DFT results

Formula  Space group  Case  Method  Remark  Highest zone-center phonon frequency [cm-1]  experimental value
germanium(IV) sulfide  Ibam, no. 72  -  DFT (LDA)  without LO-TO splitting  440  -
PtIr3Ge4  Pm  -  PET-OMat-S (machine-learned potential)  without LO-TO splitting  256  -
ordered In0.5Ga0.5Se  P4/mmm, no. 123  -  DFT (LDA)  without LO-TO splitting  169  -
yttrium indium nitride (Y2InN3)  P-3m1, no. 164  -  PET-OMat-S (machine-learned potential)  without LO-TO splitting  546  -
ordered Sn0.5Ge0.5Se  -  two-dimensional structure, under an in-plane biaxial strain of +1%  DFT-PBEsol  without LO-TO splitting  226  -
ScHO2  Cmc2_1, no. 36  under 4 GPa pressure  rev-vdW-DF2  without LO-TO splitting  2900  -
ordered Ba0.5Ca0.5VO3  P4/mmm, no. 123  -  SevenNet-0 (machine-learned potential)  without LO-TO splitting  568  -
rock-salt scandium mononitride  -  -  DFT (LDA)  without LO-TO splitting  316  ScN (Fm-3m): highest zone-centre phonon 340.7 cm⁻¹ (film, spectroscopic ellipsometry)
scandium thallium sulfide (ScTlS2)  P6_3/mmc, no. 194  (10-10) plane strained biaxially by -2%  DFT (r2SCAN)  without LO-TO splitting  372  -
ordered W0.5Mo0.5  Cmmm, no. 65  uniaxial strain ∥ [001]: +0.5%  EAM (force field)  without LO-TO splitting  264  -
CuZn2InSe4  I-42m  at 1 GPa  DFT-PBE  without LO-TO splitting  213  -
Ga2CS  P3m1, no. 156  -  DFT (LDA)  without LO-TO splitting  641  -
ZrCl4  P2/c  -  PBE+D3(BJ)  without LO-TO splitting  397  -
ordered Mg0.5Zn0.5S0.75Se0.25  P3m1, no. 156  -  SevenNet-0 (machine-learned potential)  without LO-TO splitting  338  -
ordered InP0.25Sb0.75  P-4m2, no. 115  -  PET-MAD-S 1.6 (machine-learned potential)  without LO-TO splitting  274  -
ordered Li2HgSi0.5Ge0.5O4  Pm, no. 6  -  MACE-MPA-0 (machine-learned potential)  without LO-TO splitting  804  -